Calculated properties

HSE06+BSE run on La2MoO6 (space group I-42m) (remark: doubtful) finished: binding energy of the lowest direct exciton = 1.385 eV
WC run on Ti2CN (space group P3m1) finished: density of states within about 0.4 eV of the Fermi level = 0.366 states/eV per atom
HSE06+BSE run on α-magnesium sesquicarbide, at 6 GPa finished: median energy of the optical transitions = 6.395 eV
MN12-SX run on PdS5 (space group C2/m) finished: theoretical smallest direct gap = 1.473 eV
DFT-PBEsol run on hexagonal close-packed lutetium finished: theoretical band gap = 0.00 eV; vs measured: band gap 0 eV (a metal, no gap)
DFT-PBEsol run on V3Nb3Ge2Si (space group P-62m) finished: magnetic moment = 0.30 μB per atom
DFT (r2SCAN) run on ordered AlP0.25As0.75 (space group Amm2) finished: volume = 22.2 Å³ per atom
hybrid DFT (HSE06) run on MgCd2ZnSe4 (space group P-42m) finished: theoretical band gap = 2.12 eV
DFT (r2SCAN) run on Cr3Co (space group Cmcm) (remark: doubtful) finished: magnetic moment = 0.77 μB per atom
hybrid DFT (HSE06) run on Cd2ZnS3 (space group P3m1) finished: theoretical smallest direct gap = 2.330 eV
DFT (r2SCAN) run on Pb4Cd2Te5Se (space group C2/m), -3% biaxial strain in the (001) plane finished: lattice constant a = 7.598 Å, lattice constant b = 12.93 Å, lattice constant c = 8.014 Å, density = 7.938 g/cm³, mean distance to the nearest neighbour = 3.017 Å, shortest distance from Pb to its first shell of neighbours = 3.012 Å
DFT (r2SCAN) run on SnGe2SiTe8 (space group P-4) (remark: doubtful: it relaxed to a cell whose proportions differ from the given one's by over 8%) finished: formation energy = -0.08 eV per atom
DFT-PBEsol run on Mn4FePt3 (space group Pmmm) finished: volume = 13.6 Å³ per atom
optB88-vdW run on ScIrCoGe (space group F-43m), at 20 GPa finished: magnetic moment = 0.25 μB per atom
MACE-MPA-0 (machine-learned potential) run on Ga2Al2SbAs3 (space group P3m1) finished: bulk modulus = 63 GPa
DFT (r2SCAN) run on BaCaO2 (space group P4/mmm) finished: elastic constant C33 = 163.1 GPa, elastic constant C44 = 47.12 GPa, Poisson's ratio (Hill average) = 0.267, longitudinal speed of sound in a polycrystal = 5.650 km/s, transverse speed of sound in a polycrystal = 3.187 km/s, elastic Debye temperature = 402.4 K